Simulation summary

CHGNet 0.3.0 (machine-learned potential) predicts that ordered LaAl0.25Ga0.75 (space group Cm, #8) (+2% biaxial strain in the (001) plane) (remark: doubtful: it relaxed to a cell whose proportions differ from the given one's by over 8%; without LO-TO splitting) has a top zone-centre optical mode of 158 cm^-1.

WC gives FeSi (space group Pm-3m) (+2% biaxial strain in the (111) plane) (remark: without LO-TO splitting) a top zone-centre optical mode of 373 cm^-1. As measured, unstrained FeSi (cubic B20, P213) has a highest zone-centre phonon of 454 cm⁻¹ (single crystal, 4 K, far-infrared reflectivity).

PBEsol gives AlSb (space group F-43m) (-1.2% biaxial strain in the (001) plane) (remark: without LO-TO splitting) a top zone-centre optical mode of 318 cm^-1. In experiments on unstrained AlSb (F-43m), the highest zone-centre phonon is 319 cm⁻¹ (infrared reststrahlen reflectivity).

r2SCAN+rVV10 gives In2GaF5 (space group I4mm, #107) (+1% uniaxial strain along [110]) (remark: without LO-TO splitting) a top zone-centre optical mode of 589 cm^-1.